Computed values

Cd5ZnS3Se3 in No. 156, (0001)-plane biaxial strain: +0.5%; HSE06@PBE; computed minimum direct band gap: 1.504 eV
GaAl5N3P3 in Cm, +1% biaxial strain in the (001) plane, other dimensions held; MACE-MPA-0 (machine-learned potential); E(ε) − E(0): 2.125 meV/atom; average in-plane normal stress (+ tensile, − compressive): 2.218 GPa
K5LiS6 in No. 38; PET-OMAD-S (machine-learned potential); atomic volume: 27.7 Å³/atom
ceria (CeO2) in Fm-3m, +2% uniaxial strain along [110], other dimensions held; PBE+D3(BJ)+SOC; computed minimum direct band gap: 1.759 eV; vs lab value: unstrained CeO2 (fluorite, Fm-3m): smallest direct gap = 3.37 eV (powder, diffuse reflectance)
beta-GaS; vdW-DF-C09 (remark: without LO-TO splitting); highest-frequency Γ mode without LO–TO splitting: 364 cm⁻¹; vs lab value: highest zone-centre phonon = 359 cm⁻¹ (layered hexagonal, Raman spectroscopy)
Hg6SSe5 in No. 146; r2SCAN+D3(BJ); computed energy band gap: 0.00 eV
ScInN2 in R-3m; rVV10; heat of formation: -0.88 eV atom⁻¹
K2AgBiI6 in No. 225; PBEsol; lattice parameter along the a axis: 11.88 Å; crystallographic density D_x: 4.580 g/cc; nearest-neighbor distance averaged over all atoms: 3.176 Å
ordered Hf0.25Zr0.75O2 in No. 166, P = 7.5 GPa; PBE; atomic volume: 10.8 Å³/atom
Cd3S2Se in No. 156, P = 3 GPa; PBEsol; computed energy band gap: 0.72 eV
YLuAl2O6 in No. 164, (0001)-plane biaxial strain: -3.6%; PBEsol; strain along the (0001) plane normal: 3.850 %
Rb2SrPbBr6 in No. 14; LDA; hole effective mass (harmonic mean over directions): 0.500 m₀